First-principles data

When nitrogen-site carbon (site 1 of 3) in monoclinic YScN<sub>2</sub> in C2 (on 1 of 24 sublattice sites) is calculated with HSE06 hybrid DFT, the calculated widest gap near the Fermi level is 0.706 eV and the calculated gap between filled and empty levels is 0.000 eV.
We ran HSE06 hybrid DFT on ilmenite-type ZnSnO3 in R-3 and found that its calculated widest gap near the Fermi level is 3.425 eV and its calculated gap between filled and empty levels is 3.425 eV. When it is measured, the band gap is 3.7 eV (powder, optical absorption).